* Ba2OI2 (space group Ibam), -0.75% biaxial strain in the (001) plane: DFT (PBE) atomic volume 37 Å³ per atom
* rutile SnO2 (space group P42/mnm): PBE+SOC atomic volume 13 Å³ per atom [experimental value: volume 11.91 Å³/atom (diffraction)]
* cubic cadmium(II) sulfide (space group F-43m), under biaxial strain of +3% in the (111) plane: SevenNet-l3i5 (machine-learned potential) atomic volume 27 Å³ per atom [experimental value: unstrained CdS (F-43m): volume 24.81 Å³/atom (diffraction)]
* rutile zinc(II) fluoride (space group P4_2/mnm): SevenNet-l3i5 (machine-learned potential) atomic volume 12 Å³ per atom [experimental value: volume 11.55 Å³/atom (diffraction)]
* Zn7SeTe6 (space group R-3m): PET-OMAD-S (machine-learned potential) atomic volume 22 Å³ per atom
* ZrWMo2N4 (space group P2/m), pressure: 3 GPa: AM05 atomic volume 10 Å³ per atom
* InGaS3 (space group R32): DFT-LDA atomic volume 20 Å³ per atom
* defect chalcopyrite cadmium indium telluride (space group I-4), [001] axis strained uniaxially by +1.6%: DFT (PBEsol) atomic volume 35 Å³ per atom [experimental value: unstrained CdIn2Te4 (I-4): volume 34.10 Å³/atom (diffraction)]